Calculations on HfZr3Ga4Sb4 [I4mm, #107] with OFR2 yield a D(E) averaged from about 0.4 eV below to about 0.4 eV above EF of 0.643 states/eV per atom.
With HISS, we obtain for SrAgO2 [P4/mmm, #123] (+0.8% uniaxial strain along [001]) a D(E) averaged from about 0.2 eV below to about 0.2 eV above EF of 0.121 states/eV per atom, an energy difference ΔE with respect to the unstrained lattice of 0.398 meV atom⁻¹ and a σ (uniaxial, tension positive) of 1.155 GPa.
Calculations on In2NiCu [P4/mmm, #123] with GGA-PBEsol yield a D(E) averaged from about 0.2 eV below to about 0.2 eV above EF of 0.267 states/eV per atom, an average electron speed at the Fermi level of 9.563 10⁵ m/s, a free-carrier plasma energy averaged over all directions of 6.728 eV, an intraband plasma frequency ωp (E ∥ ab) of 6.835 eV, a Drude ħω_p (c-axis component) of 6.509 eV and a direction-averaged resistivity scaling figure of merit (ρ0λ) of 11.11 10⁻¹⁶ Ω m².
With GGA-PBEsol, we obtain for Ba6SrCa2Zn3 [Cmm2, #35] (+3% biaxial strain in the (001) plane, other dimensions held) a D(E) averaged from about 0.4 eV below to about 0.4 eV above EF of 1.208 states/eV per atom, an energy difference ΔE with respect to the unstrained lattice of 8.480 meV atom⁻¹ and an average in-plane stress (σxx + σyy)/2 (tensile > 0) of 1.039 GPa.
In the lab, TiSi (Pnma) shows a = 6.55, b = 3.64, c = 4.99 Å (published cell of synthetic TiSi, on the paper's own axes). In the lab, unstrained TiSi (Pnma) shows a density of 4.32 g/cm³ (X-ray). With r²SCAN, we obtain for B27 titanium monosilicide (-0.5% biaxial strain in the (001) plane) an a of 6.471 Å, a unit cell dimension b of 3.617 Å, a c lattice constant of 5.000 Å, a density of 4.311 g cm⁻³, a ⟨dNN⟩ of 2.473 Å and a shortest Si–neighbor distance in the first coordination shell of 2.384 Å.
Calculations on tantalum monosulfide (TaS) [P-6m2, #187] with PET-OMAD-S (machine-learned potential) yield a compression modulus of 196 GPa.
With GGA-PBEsol, we obtain for MgGa2SeS2Te [P1, #1] a conduction-band effective mass of 0.21 m0.
With PET-OMAD-S (machine-learned potential), we obtain for AgCuSc2S4 [I-42m] a C44 of 13.76 GPa, a maximum zone-centre phonon frequency ω_max of the modelled cell of 348.4 cm⁻¹, a VRH Poisson's ratio of 0.418, a longitudinal wave velocity of the polycrystalline aggregate of 4.813 km s⁻¹, a transverse wave speed cT in a polycrystalline solid of 1.809 km s⁻¹ and a Debye temperature derived from elastic moduli of 219.6 K.